Simulation summary

## In4Ga4As3Sb5 in Pmm2, S substituting for Sb (site 2 of 5), 1 in 10
HSE06 results
remark: doubtful: it includes the strain energy of another functional's geometry
energy of substitution: 0.07 eV

## Sn$_2$NiLa$_6$ in Fm$\bar{3}$m, no. 225
HISS results
density of states N(E) averaged over approximately E$_F$ ± 0.4 eV: 0.828 states/eV per atom

## Ti$_2$La$_2$O$_7$ in C2/m, no. 12
r²SCAN+rVV10 results
cell volume per atom: 16.3 Å^3/atom
lab value: Ti2La2O7 (P21): volume 12.65 Å³/atom (diffraction)

## Mg2BeCdS4 in R3m, Ag substituting for Cd (site 1 of 2), 1 in 6
PBEsol results
energy of substitution: 1.78 eV

## Pt5Ni4 in C2/m, (001) surface, 7.6 Å film
HISS results
density of states N(E) averaged over approximately E$_F$ ± 0.2 eV: 0.371 states/eV per atom
spin polarization ratio near the Fermi energy: -44.60 %
maximum local spin moment: 1.441 Bohr magnetons

## VK$_3$O$_8$ in I$\bar{4}$2m, no. 121, W on the vanadium site, 1 out of 4
r²SCAN+rVV10 results
net spin magnetization integrated over the cell: 1 Bohr magnetons
maximum local spin moment: 0.480 Bohr magnetons

## GaFe$_5$Ti$_4$ in P4/mmm, no. 123, (101)-oriented surface, 5.7 Å slab
r2SCAN results
remark: doubtful
total magnetic moment per atom: 0.65 μB/atom

## Ir$_5$Sc$_6$Mg in Immm, no. 71, (001)-oriented surface, 20.6 Å slab
r²SCAN+SOC results
remark: doubtful: it includes the strain energy of another functional's geometry
specific surface energy: 1.88 J m-2

## tetradymite-type Sb$_2$SeTe$_2$ in R$\bar{3}$m, no. 166, Cl on the Te site, 1 out of 14
rVV10 results
remark: doubtful
energy of substitution: -0.70 eV

## ordered In$_{0.5}$Al$_{0.5}$Se in P$\bar{1}$, no. 2, (010)-oriented surface, 15.1 Å slab
PBEsol results
EA: 4.14 eV

## Ga$_2$NiRh$_3$ in P4/mmm, no. 123, Sn on the Ga site, 1 out of 8
rev-vdW-DF2 results
density of states N(E) averaged over approximately E$_F$ ± 0.4 eV: 0.825 states/eV per atom
spin polarization ratio near the Fermi energy: -31.90 %
net spin magnetization integrated over the cell: 5.077 Bohr magnetons
maximum local spin moment: 0.729 Bohr magnetons

## MgLiCsS$_2$ in I$\bar{4}$m2, no. 119, neutral Li vacancy, 25-site supercell, all Δμ = 0 relative to the elemental phases
PBEsol results
defect formation enthalpy ΔH$_f$: 3.54 eV

## GaPtCoMn in F$\bar{4}$3m, no. 216
HSEsol results
total magnetic moment per atom: 1.33 μB/atom

## Ni$_2$ScB$_2$C in I4/mmm, no. 139, (100)-oriented surface, 10.0 Å slab
PBEsol results
density of states N(E) averaged over approximately E$_F$ ± 0.2 eV: 0.509 states/eV per atom

## SbTeBr in C2/m, neutral Br vacancy, 36-atom cell
HSE06+D3(BJ) results
calculated widest gap in the density of states around E$_F$: 0.590 eV
calculated occupied-unoccupied gap: 0.000 eV

## WTa$_2$TeS$_5$ in Cm, no. 8
r²SCAN+D3(BJ) results
remark: doubtful: the cell and its end members may not have kept one structure
energy of mixing ΔE$_{mix}$ (reference states: Ta$_2$WTe$_6$ and Ta$_2$WS$_6$, both in space group C2/m): -0.619 meV per atom